{"compound": "ordered InSe0.5S0.5", "space_group": "P63mc", "method": "r2SCAN+D3(BJ)-ATM+SOC", "heat of formation [eV per atom]": -0.7}
{"compound": "wurtz-stannite Ag2CdSiS4", "system": "Ga_Cd, substituted fraction x = 1/4", "method": "HSE", "remark": "doubtful: it includes the strain energy of another functional's geometry", "substitution energy [eV]": 1.3}
{"compound": "ZrTaN3", "space_group": "Pnma", "system": "(100) surface, 11.4 Å film", "method": "r²SCAN", "EA [eV]": 5.0}
{"compound": "low-temperature monoclinic bismuth(III) phosphate", "system": "Si_P, dopant: Si, 12.5%", "method": "LDA", "remark": "doubtful: the cells may be in different spin or electronic states, so their differences needn't come from the stated change", "theoretical widest gap in the density of states around EF [eV]": 3.762, "observed": "undoped BiPO4 (P21/c): band gap 3.87 eV (powder, diffuse reflectance)"}
{"compound": "delafossite cuprous aluminate", "space_group": "R-3m", "system": "In_Cu, substituted fraction x = 1/7", "method": "optB86b-vdW", "remark": "doubtful: it includes the strain energy of another functional's geometry", "substitution energy [eV]": 0.8}
{"compound": "WSSe", "space_group": "Pm", "system": "neutral S vacancy (site 2 of 4), 24-atom cell", "method": "HSEsol", "theoretical widest gap in the density of states around EF [eV]": 1.079, "theoretical energy separation between the highest filled and lowest empty states [eV]": 1.079, "observed": "WSSe (P3m1): optical gap 1.84 eV (film, 1 layer, photoluminescence band centre)"}
{"compound": "MgSnBi2", "space_group": "I-42d", "system": "(110) surface plane, 14.2 Å thick film", "method": "HSE", "EA [eV]": 4.1}
{"compound": "alpha-BaHfP2O8", "system": "As_O (site 3 of 3), substituted fraction x = 1/32", "method": "r²SCAN", "total spin magnetic moment of the cell [Bohr magnetons]": 1, "maximum local spin moment [Bohr magnetons]": 0.359}
{"compound": "Hf4AuGeN2", "space_group": "P-6m2", "system": "(11-20) surface, 8.0 Å film", "method": "HSEsol", "WF [eV]": 3.6}
{"compound": "Ba3Sr3Ca", "space_group": "P63/m", "system": "(0001) surface plane, 3.4 Å thick film", "method": "HSE", "remark": "doubtful: it includes the strain energy of another functional's geometry", "specific surface energy [J/m2]": 0.3}
{"compound": "IrNi5", "space_group": "P-62m", "method": "GGA-PBEsol", "bulk elastic modulus [GPa]": 246}
{"compound": "BaCuCrTe3", "space_group": "P21/m", "system": "(010) surface plane, 10.5 Å thick film", "method": "r²SCAN", "theoretical energy gap [eV]": 0.0}